## Li2SnF6 (P-31m), +1% uniaxial strain along [11-20]
DFT (PBE) results
lowest ω_opt(Γ) (< 0 if imaginary): 165.1 cm^-1
orientationally averaged electronic relative permittivity ε_r,∞: 2.244
n_∞ (orientational average): 1.498

## Ag5CuSn2 (Pmm2, no. 25)
SevenNet-l3i5 (machine-learned potential) results
lowest ω_opt(Γ) (< 0 if imaginary): 39.16 cm^-1

## Ba2FeTaO6 (P4/mmm, no. 123)
PET-OMat-S (machine-learned potential) results
lowest ω_opt(Γ) (< 0 if imaginary): 59.53 cm^-1

## Mo2Ti3N5 (Immm)
PET-OMat-S (machine-learned potential) results
lowest ω_opt(Γ) (< 0 if imaginary): -82.10 cm^-1

## SnBiSbTe4 (I-4m2, no. 119)
PET-OMAD-S (machine-learned potential) results
lowest ω_opt(Γ) (< 0 if imaginary): -56.16 cm^-1

## Zr3Ag (Pm-3m, no. 221), -1% equibiaxial strain in (001)
DFT (PBEsol) results
lowest ω_opt(Γ) (< 0 if imaginary): 106.7 cm^-1

## ordered Si0.25Ge0.75 (P-4m2, no. 115), +2.4% equibiaxial strain in (001)
DFT-LDA results
lowest ω_opt(Γ) (< 0 if imaginary): 90.83 cm^-1

## rock-salt TlBr, -1.2% axial strain in the [001] direction
DFT (PBEsol) results
lowest ω_opt(Γ) (< 0 if imaginary): 57.51 cm^-1
orientationally averaged electronic relative permittivity ε_r,∞: 5.444
expt.: unstrained TlBr (Pm-3m): electronic permittivity 5.34 (290 K)

## SnO2 (P42/mnm, no. 136), in the RuO2 lattice
MACE-MPA-0 (machine-learned potential) results
lowest ω_opt(Γ) (< 0 if imaginary): -126.5 cm^-1

## PdPt3Si4 (Pm, no. 6)
PET-OMat-S (machine-learned potential) results
lowest ω_opt(Γ) (< 0 if imaginary): 10.80 cm^-1

## cubic WO3, +1.6% equibiaxial strain in (110)
WC results
lowest ω_opt(Γ) (< 0 if imaginary): -328.2 cm^-1

## Ge5Si (P3m1, no. 156), +2.25% (11-20) biaxial strain, out-of-plane dimension fixed
GFN1-xTB (tight binding) results
lowest ω_opt(Γ) (< 0 if imaginary): 51.62 cm^-1

## Sr2Ta2O7 (Fd-3m), on the lattice of Ca2Ta2O7
DFT (PBE) results
lowest ω_opt(Γ) (< 0 if imaginary): 60.05 cm^-1
orientationally averaged electronic relative permittivity ε_r,∞: 4.947
n_∞ (orientational average): 2.224
optical birefringence (extraordinary minus ordinary): 0.000

## Sc6Al2CN (Fm-3m)
PET-OMat-S (machine-learned potential) results
lowest ω_opt(Γ) (< 0 if imaginary): 109.2 cm^-1

## Sb3AsSe3 (R3m, no. 160)
PET-MAD-S 1.6 (machine-learned potential) results
lowest ω_opt(Γ) (< 0 if imaginary): 25.28 cm^-1

## Ga4AlAsPSb3 (Cm)
PET-MAD-S 1.6+D3(BJ) (machine-learned potential) results
lowest ω_opt(Γ) (< 0 if imaginary): 55.38 cm^-1

## FeCoPt (Imm2, no. 44)
EAM (force field) results
lowest ω_opt(Γ) (< 0 if imaginary): 108.2 cm^-1

## fluorite-type PtIn2
DFT (PBE) results
lowest ω_opt(Γ) (< 0 if imaginary): 128.4 cm^-1

## Co2AlSb (Pmn21, no. 31)
MACE-MPA-0 (machine-learned potential) results
lowest ω_opt(Γ) (< 0 if imaginary): 90.27 cm^-1

## ZrPtGe (F-43m, no. 216)
AM05 results
lowest ω_opt(Γ) (< 0 if imaginary): 182.9 cm^-1

## PbZrO2Se (P4/mmm, no. 123)
PET-OMat-S (machine-learned potential) results
lowest ω_opt(Γ) (< 0 if imaginary): -173.5 cm^-1

## TiCrN2 (P3m1, no. 156)
PET-OMat-S (machine-learned potential) results
lowest ω_opt(Γ) (< 0 if imaginary): 140.1 cm^-1

## MgCdZnO3 (P3m1), -0.75% uniaxial strain along [1-100]
DFT (PBE) results
lowest ω_opt(Γ) (< 0 if imaginary): 94.49 cm^-1

## Hf2Zr2NbN5 (R-3m, no. 166)
PET-OMat-S (machine-learned potential) results
lowest ω_opt(Γ) (< 0 if imaginary): 80.02 cm^-1